Computed values

formula	space group	system	method	remark	work function [eV]	measured
tetragonal InAu<sub>5</sub>Ca<sub>4</sub> (110)	P4/mmm, No. 123	d<sub>slab</sub> = 10.1 Å	MS0	-	3.03	-
tetragonal tantalum diboride (100)	I4<sub>1</sub>/amd, No. 141	d<sub>slab</sub> = 4.8 Å	HISS	-	5.40	TaB2 (P6/mmm): work function = 4.09 eV (298 K)
hexagonal AlZn<sub>3</sub>Sc<sub>2</sub> (10-10)	P6<sub>3</sub>/mmc, No. 194	d<sub>slab</sub> = 13.6 Å	rev-vdW-DF2	-	3.71	-
orthorhombic Ge<sub>5</sub>Si<sub>3</sub>C<sub>2</sub> (100)	Imm2, No. 44	d<sub>slab</sub> = 3.6 Å	hybrid DFT (HSE06)	-	4.47	-
rhombohedral AlCu<sub>3</sub>Ag<sub>4</sub> (11-20)	R3m, No. 160	d<sub>slab</sub> = 7.0 Å	DFT (r2SCAN)	-	4.21	-
Al<sub>5</sub>NiCo<sub>2</sub>Ir<sub>2</sub>	-	(110) film, ~8 Å slab cut parallel to {101} of the tetragonal parent structure, with Pt occupying the outermost Al sites	BLYP	-	4.48	-
monoclinic ZnSc<sub>6</sub>Se<sub>5</sub> (010)	C2/m, No. 12	d<sub>slab</sub> = 5.7 Å	DFT (PBEsol)	-	3.26	-
LaZnAs2	-	(100) film, about 8 Å thick (on the ordered crystal's own axes), with Ag for the outermost Zn	DFT (PBEsol)	-	3.72	-
PdFe<sub>2</sub>Ti<sub>3</sub>	-	(110) film, roughly 8 angstroms thick, using the ordered phase's crystallographic axes, outermost iron atoms replaced by ruthenium	AM05	-	4.09	-
TaZn8	I4/mmm	(100) surface, 8.2 Å film	hybrid DFT (HSE06)	-	4.11	-
tetragonal LaCaSe<sub>2</sub> (001)	I4<sub>1</sub>/amd, No. 141	d<sub>slab</sub> = 8.9 Å	hybrid DFT (HSE06)	doubtful	2.17	-
cubic Zn<sub>2</sub>IrTi (110)	F-43m, No. 216	d<sub>slab</sub> = 10.8 Å	DFT (PBEsol)	doubtful: the cell's symmetry or starting geometry may have kept it from a lower structure	4.49	-
tetragonal FeZr<sub>3</sub> (110)	P4/mmm, No. 123	d<sub>slab</sub> = 6.8 Å	DFT (PBEsol)	-	3.90	-
AuLaAs	-	(11-20) film, roughly 9 angstroms thick, using the ordered phase's crystallographic axes, outermost gold atoms replaced by silver	WC	-	3.48	-
AlAg<sub>5</sub>	-	(11-20) film, ~9 Å thick ({110} of the parent cubic lattice), outermost Ag replaced by Cd	DFT (r2SCAN)	-	4.03	-
rhombohedral Hf<sub>3</sub>N<sub>2</sub> (10-11)	R-3c, No. 167	d<sub>slab</sub> = 6.8 Å	MS-PBEl	-	2.92	-
1T-tantalum disulfide	P-3m1, No. 164	sheet, 2 ML	vdW-DF-cx	-	5.24	TaS2 (P-3m1): work function = 5.2 eV
orthorhombic PtSi<sub>2</sub> (001)	Pnnm, No. 58	d<sub>slab</sub> = 12.5 Å	DFT (r2SCAN)	-	4.85	-
tetragonal GaZnTiZr (100)	I-4m2, No. 119	d<sub>slab</sub> = 6.2 Å	DFT (LDA)	-	3.54	-
tetragonal ZnCoSrP (101)	P4/nmm, No. 129	d<sub>slab</sub> = 7.0 Å	DFT (r2SCAN)	-	3.02	-
monoclinic Au<sub>2</sub>NiLa<sub>2</sub> (010)	C2/m, No. 12	d<sub>slab</sub> = 6.0 Å	DFT (PBEsol)	-	3.32	-
hexagonal Ga<sub>3</sub>Ni<sub>2</sub>RhZr<sub>3</sub> (10-10)	P-62m, No. 189	d<sub>slab</sub> = 17.9 Å	hybrid DFT (HSE06)	doubtful: the k-mesh, or the interpolation on it, may be too coarse	3.97	-
Y2HfP3	I4/mmm	(001) surface, 16.3 Å film	DFT (PBEsol)	-	3.18	-
Ca3Ga2Ge2	Immm	(010) surface, 4.4 Å film	DFT (LDA)	-	2.74	-
trigonal La<sub>3</sub>P<sub>2</sub>S (11-20)	P-3m1, No. 164	d<sub>slab</sub> = 10.5 Å	TM	-	2.77	-
tetragonal Ga<sub>2</sub>ZnMgSr (100)	I-4m2, No. 119	d<sub>slab</sub> = 6.5 Å	DFT (r2SCAN)	-	3.55	-
TaRuRhGe	I-4m2	(100) surface, 6.0 Å film	DFT (PBEsol)	-	4.62	-
orthorhombic iridium diboride (100)	Pmmn, No. 59	d<sub>slab</sub> = 6.3 Å	hybrid DFT (HSE06)	-	5.21	-
monoclinic Hf<sub>2</sub>Se<sub>3</sub> (010)	P2<sub>1</sub>/m, No. 11	d<sub>slab</sub> = 7.3 Å	DFT (PBEsol)	-	4.58	-
monoclinic Nb<sub>2</sub>S (100)	C2/m, No. 12	d<sub>slab</sub> = 6.8 Å	DFT (r2SCAN)	-	3.88	-
hexagonal InPdBa (10-10)	P-62m, No. 189	d<sub>slab</sub> = 20.1 Å	DFT (r2SCAN)	-	2.00	-
triclinic Al<sub>2</sub>GaCu<sub>8</sub> (100)	P-1, No. 2	d<sub>slab</sub> = 3.5 Å	hybrid DFT (HSE06)	-	4.24	-